{"formula": "SrH2F4", "sg": "Fddd, orthorhombic", "xc": "PET-MAD-S 1.6 (machine-learned potential)", "heat of formation [eV/atom]": -2.82}
{"formula": "In2Sr2Se5", "sg": "Ima2, orthorhombic", "xc": "HSE06", "computed energy band gap [eV]": 0.83}
{"formula": "Zr3TiCo4Ge4", "sg": "Pm", "case": "+2.4% uniaxial strain along [100]", "xc": "PBEsol", "DOS near E_F (about ±0.4 eV) [states/eV per atom]": 0.735, "strain energy [meV/atom]": 4.957, "uniaxial stress (+ tensile, − compressive) [GPa]": 4.642}
{"formula": "GeSnC", "sg": "I41md", "xc": "PBEsol", "remark": "doubtful: it relaxed to a cell whose proportions differ from the given one's by over 8%", "DOS near E_F (about ±0.2 eV) [states/eV per atom]": 0.285}
{"formula": "GaLiPdBa", "sg": "R3m, rhombohedral", "xc": "SevenNet-0 (machine-learned potential)", "minimum optical phonon frequency ω_min at the Γ point (imaginary modes negative) [cm⁻¹]": 55.32}
{"formula": "ScLiAlSn", "sg": "Pmmm", "xc": "SevenNet-l3i5 (machine-learned potential)", "remark": "doubtful: it relaxed to a cell whose proportions differ from the given one's by over 8%", "incompressibility [GPa]": 58}
{"formula": "SrCuS2", "sg": "P4/mmm", "xc": "LDA", "computed energy band gap [eV]": 0.00}
{"formula": "CaBa2Se3", "sg": "P-3m1, trigonal", "case": "using the Ba2CaS3 cell parameters", "xc": "PBEsol", "incompressibility [GPa]": 68}
{"formula": "LiO2", "sg": "Pnnm", "xc": "HSEsol", "volume [Å³/atom]": 8.1, "experiment": "volume = 9.61 Å³/atom (diffraction)"}
{"formula": "Zn2MgO3", "sg": "P3m1, trigonal", "xc": "r2SCAN", "lattice parameter along the a axis [Å]": 3.250, "length of lattice vector c [Å]": 15.49, "mass per unit volume [g/cm^3]": 4.758, "average distance from each atom to its closest neighbor [Å]": 1.970}
{"formula": "monoclinic Nb6C5", "xc": "HISS+SOC", "computed energy band gap [eV]": 0.00, "experiment": "Nb6C5 (phase not stated): band gap = 0 eV (a metal, no gap)"}
{"formula": "CuYS2", "sg": "Pnma, orthorhombic", "xc": "DD-r2SCANH", "computed energy band gap [eV]": 2.99}
{"formula": "IrFe5", "sg": "P4/mmm, tetragonal", "xc": "MACE-MPA-0 (machine-learned potential)", "Hill-averaged shear modulus G_H [GPa]": 94.99, "Young's modulus (Voigt–Reuss–Hill average) [GPa]": 246.4, "elastic modulus C11 [GPa]": 276.5, "elastic modulus C12 [GPa]": 137.2, "elastic modulus C13 [GPa]": 178.2, "elastic modulus C33 [GPa]": 287.8}
{"formula": "MoTa7", "sg": "P4/mmm, tetragonal", "case": "biaxially strained by +2% in the (001) plane, cell otherwise fixed", "xc": "PBEsol", "DOS near E_F (about ±0.2 eV) [states/eV per atom]": 1.272, "average in-plane stress (tensile positive) [GPa]": 8.658}
{"formula": "C (carbon)", "sg": "C2/m, monoclinic", "case": "-0.5% uniaxial deformation along [100]", "xc": "HSE06+BSE", "BSE refractive index at 589 nm": 2.453, "experiment": "unstrained C (diamond, Fd-3m): refractive index = 2.42 (visible light)"}
{"formula": "Mg2GeSiO6", "sg": "Cc", "case": "+2.4% uniaxial strain along [001]", "xc": "rigid-ion Morse (force field)", "remark": "doubtful: this method may have relaxed the cell to another structure than the given one", "strain energy [meV/atom]": 3.074, "uniaxial stress (+ tensile, − compressive) [GPa]": 3.628}
{"formula": "MnNbSe5", "sg": "P21/m, monoclinic", "xc": "rVV10", "remark": "not the ground state", "DOS near E_F (about ±0.4 eV) [states/eV per atom]": 0.436, "spin polarization near E_F [%]": 23.75, "maximum atom-resolved spin moment [Bohr magnetons]": 3.366}
{"formula": "UCo4Sn", "sg": "F-43m", "xc": "HSE06", "volume [Å³/atom]": 13.4}
{"formula": "Ag4Pt4ScY3", "sg": "Cm, monoclinic", "xc": "rMS-RPBEl", "DOS near E_F (about ±0.4 eV) [states/eV per atom]": 0.475}
{"formula": "C4H5BrClN3", "sg": "P-1, triclinic", "xc": "HSE06+D3", "m_e* [mₑ]": 3.49}
{"formula": "ordered Ga0.2Al0.8P0.8As0.2", "sg": "R3m, rhombohedral", "xc": "r2SCAN", "mass per unit volume [g/cm^3]": 2.992, "average distance from each atom to its closest neighbor [Å]": 2.374, "lattice parameter along the a axis [Å]": 3.895, "length of lattice vector c [Å]": 47.72, "average nearest-neighbor distance at the 4-coordinate As site [Å]": 2.424}
{"formula": "VNbTaN3", "sg": "P3m1, trigonal", "case": "+1.5% (0001) biaxial strain", "xc": "PBEsol", "DOS near E_F (about ±0.2 eV) [states/eV per atom]": 0.149, "strain energy [meV/atom]": 10.20, "average in-plane stress (tensile positive) [GPa]": 11.06}
{"formula": "SnCoNi2", "sg": "F-43m, cubic", "xc": "LDA", "net magnetic moment μ [μ_B/atom]": 0.00}
{"formula": "PdPt2AgO6", "sg": "Cmmm", "case": "+1.6% biaxial strain in the (001) plane", "xc": "r2SCAN", "589 nm reflectivity [%]": 37.33, "refractive index at 589 nm": 3.527, "extinction coefficient κ (λ = 589 nm)": 1.421, "refractive index at 193 nm": 1.592, "extinction coefficient κ (λ = 193 nm)": 1.486}
{"formula": "Cs2AuBi", "sg": "Cmcm", "xc": "PBEsol", "Debye temperature from elastic constants [K]": 78.33}
{"formula": "AgRu5Mo4", "sg": "C2/m, monoclinic", "xc": "r2SCAN", "average Mo-site bond length (first coordination sphere) [Å]": 2.827}
{"formula": "Pt2PdTi3Si3", "sg": "P3m1, trigonal", "xc": "r2SCAN", "heat of formation [eV/atom]": -0.45}
{"formula": "CsHTe", "sg": "P21/m, monoclinic", "case": "pressure: 2 GPa", "xc": "DD-r2SCANH", "computed energy band gap [eV]": 2.74}
{"formula": "NbHf4CN4", "sg": "R3m, rhombohedral", "xc": "r2SCAN", "DOS near E_F (about ±0.2 eV) [states/eV per atom]": 0.299}
{"formula": "ordered Cd0.5Zn0.5Se0.25Te0.75", "sg": "Fmm2, orthorhombic", "xc": "HSE06", "heat of formation [eV/atom]": -0.63}
{"formula": "Ni2Co3", "sg": "P4/mmm, tetragonal", "case": "+0.75% (110) biaxial strain", "xc": "PBEsol", "lattice parameter along the a axis [Å]": 2.432, "length of lattice vector c [Å]": 17.71, "mass per unit volume [g/cm^3]": 9.332, "average distance from each atom to its closest neighbor [Å]": 2.432, "minimum first-shell coordination distance d_min of Co [Å]": 2.432, "first-shell Co bond distance (max.) [Å]": 2.489}
{"formula": "PtVSe2Te2", "sg": "Cm, monoclinic", "case": "parallel spin alignment", "xc": "HSE06+D3(BJ)", "DOS near E_F (about ±0.4 eV) [states/eV per atom]": 0.204, "spin polarization near E_F [%]": 11.09, "maximum atom-resolved spin moment [Bohr magnetons]": 1.337}